| formula | symmetry | system | lab value | functional | result |
|---|---|---|---|---|---|
| InAlP2 | P-4m2 | (100) surface, 6.0 Å film | Al0.5In0.5P (alloy, F-43m): smallest direct gap 2.69 eV (film, 5 K) | LDA | computed minimum direct band gap 0.671 eV |
| hafnium titanate | Pmc2_1 | - | - | PBEsol | lattice constant a 3.849 Å; unit-cell parameter b 9.296 Å; c lattice constant 6.132 Å |
| vanadium nitride(110) | F-43m | thickness t = 10.8 Å | - | LDA | surface energy γ 1.95 J/m^2 |
| YAl2N3 | Cmc21 | (110) surface, 5.0 Å film | - | PBEsol | ionization potential (IP) 3.51 eV |